Calculated properties

Crystal & Space group & System & Functional & Remark & Result & expt. \\
\hline
Cd3SnSe2Te2 & R3m & - & PET-MAD-S 1.6 (machine-learned potential) & - & minimum optical phonon frequency ω$_{min}$ at the Γ point (imaginary modes negative) 32.72 1/cm & - \\
beta-FeSi$_2$ & - & - & mTASK & - & direction-averaged hole mass m$_h$ (harmonic mean) 0.271 m_0 & hole mass = 0.9 m_e (multi-band fit to Udono's measured conductivity) \\
GaB$_2$NAs$_2$ & P3m1, No. 156 & - & PBEsol & - & V/N 13 A^3/atom & - \\
KFeHf$_2$O$_6$ (potassium iron hafnium oxide) & Amm2, No. 38 & - & r2SCAN+rVV10 & not the ground state; doubtful: it includes the strain energy of another functional's geometry & E$_{form}$ -2.9 eV atom⁻¹ & - \\
Pt$_2$NiSn intermetallic & P4/mmm, No. 123 & - & HSE06 & - & minimum optical phonon frequency ω$_{min}$ at the Γ point (imaginary modes negative) 85.82 1/cm & - \\
Fe4CoGa5 & P4/mmm & +1% biaxial strain in the (001) plane & SevenNet-l3i5 (machine-learned potential) & - & V/N 12 A^3/atom & - \\
KScNb$_2$O$_6$ (potassium scandium niobium oxide) & I$\bar{4}$2m, No. 121 & - & SevenNet-l3i5 (machine-learned potential) & - & minimum optical phonon frequency ω$_{min}$ at the Γ point (imaginary modes negative) -169.3 1/cm & - \\
wurtzite-kesterite Cu$_2$ZnSiS$_4$ & - & -3% (001) biaxial strain & evGW0@PBEsol & - & calculated E$_{gap}$ 2.8 eV & unstrained Cu2ZnSiS4 (α, orthorhombic): band gap = 3.25 eV \\
CdAsI & P2$_1$/m, No. 11 & +1.5% (001) biaxial strain & rev-vdW-DF2 & - & density of states within about 0.2 eV of the Fermi energy 0.209 states/eV per atom & - \\
LuNiZn4 & F-43m & - & PET-OMat-S (machine-learned potential) & - & minimum optical phonon frequency ω$_{min}$ at the Γ point (imaginary modes negative) 34.54 1/cm & - \\
Sc$_2$AlNbO$_7$ (scandium aluminum niobium oxide) & C2/m, No. 12 & C2/m ordered phase, 0% dissimilar pairs & AM05 & doubtful: it includes the strain energy of another functional's geometry & relative energy vs. Cm ordering 82.50 meV/atom & - \\
Ag$_3$NO$_3$Se & R3c, No. 161 & - & HLE17 & - & average electron effective mass 0.44 m_0 & - \\
ZnSb2O6 & C2/m & at 15 GPa & PBEsol & - & average electron effective mass 0.23 m_0 & - \\
Hf5Zn2Al & I4/mmm & on the lattice of Ti5Zn2Al & PET-MAD-S 1.6 (machine-learned potential) & - & Hill shear modulus 77.41 GPa; VRH Young's modulus 205.3 GPa; elastic modulus C$_{11}$ 263.3 GPa; elastic modulus C$_{12}$ 157.8 GPa; elastic modulus C$_{13}$ 169.5 GPa; elastic modulus C$_{33}$ 251.7 GPa & - \\
B$_2$AsP & P$\bar{4}$m2, No. 115 & - & HSE06 & - & Debye temperature from elastic constants 854.1 K & - \\
hexagonal La2O2S & P-3m1 & +4.5% biaxial strain in the (0001) plane & LDA & - & V/N 20 A^3/atom & unstrained La2O2S (P-3m1): volume = 19.70 Å³/atom (diffraction) \\
U$_2$NiZnSn$_2$ intermetallic & P$\bar{6}$m2, No. 187 & ε$_{biax}$ = +3% in the (0001) plane, all other strains zero & PBEsol+SOC & - & density of states within about 0.2 eV of the Fermi energy 1.668 states/eV per atom; largest on-site spin moment 2.170 Bohr magnetons; maximum absolute site-resolved orbital moment m$_{orb}$ 1.227 Bohr magnetons & - \\
Cu$_2$GaScO$_4$ (copper gallium scandium oxide) & P$\bar{3}$m1, No. 164 & using the Cu$_2$GaAlO$_4$ cell parameters & GW (G0W0 from PBE) & - & calculated E$_{gap}$ 2.7 eV & - \\
Y2WMoSi2C & Cm & - & PBEsol & - & density of states within about 0.2 eV of the Fermi energy 0.263 states/eV per atom & - \\
HfNb$_3$Co$_8$Cu$_4$ intermetallic & Pm$\bar{3}$m, No. 221 & using the HfNb$_3$Co$_8$Al$_4$ cell parameters & PBEsol & - & density of states within about 0.4 eV of the Fermi energy 0.883 states/eV per atom & - \\
Li$_4$BiMn$_3$O$_8$ (lithium bismuth manganese oxide) & R$\bar{3}$m, No. 166 & - & r2SCAN & - & magnetization M 0.8 μB/atom & - \\
CdRhF$_6$ (cadmium rhodium fluoride) & P$\bar{3}$1c, No. 163 & - & PBEsol & - & V/N 14 A^3/atom & - \\
ZrTaGaC (zirconium tantalum gallium carbide) & P6$_3$mc, No. 186 & - & PBEsol & - & density of states within about 0.4 eV of the Fermi energy 0.312 states/eV per atom & - \\
Be$_3$CdHg$_3$S$_7$ (beryllium cadmium mercury sulfide) & R3m, No. 160 & +1% uniaxial deformation along [0001], cell otherwise fixed & SevenNet-0 (machine-learned potential) & - & elastic strain energy 0.827 meV/atom; uniaxial stress σ (positive in tension) 1.246 GPa & - \\
HfRh$_4$Cu$_2$Si (hafnium rhodium copper silicide) & P4/mmm, No. 123 & - & optB88-vdW & - & density of states within about 0.2 eV of the Fermi energy 0.553 states/eV per atom & - \\
CdTiO$_3$ (cadmium titanium oxide) & Pnma, No. 62 & - & r2SCAN & - & V/N 11 A^3/atom & CdTiO3 (Pna21): volume = 11.03 Å³/atom (diffraction) \\
Na$_4$UO$_5$ (sodium uranium oxide) & I4/m, No. 87 & +2.25% uniaxial deformation along [001], cell otherwise fixed & PBEsol & - & elastic strain energy 3.366 meV/atom; uniaxial stress σ (positive in tension) 3.499 GPa & - \\
SrBaSb & I4/mmm & - & LAK & doubtful: it includes the strain energy of another functional's geometry & E$_{form}$ -0.9 eV atom⁻¹ & - \\
WTiS$_2$Se$_2$ & P$\bar{6}$m2, No. 187 & +1.2% (0001) biaxial strain & r2SCAN+D3(BJ) & - & V/N 20 A^3/atom & - \\
Na$_4$HgP$_2$ (sodium mercury phosphide) & R$\bar{3}$m, No. 166 & +1.5% axial strain in the [0001] direction & PBEsol+D3(BJ) & - & calculated E$_{gap}$ 0.8 eV & - \\
Pb$_3$Si$_4$C$_2$Ge$_5$ & R3m, No. 160 & - & PBEsol & - & calculated E$_{gap}$ 0.0 eV & - \\
Ti$_2$Se$_3$Te & P$\bar{6}$m2, No. 187 & -2.4% axial strain in the [0001] direction & r2SCAN+D3(BJ) & - & density of states within about 0.4 eV of the Fermi energy 0.542 states/eV per atom; uniaxial stress σ (positive in tension) -1.070 GPa & - \\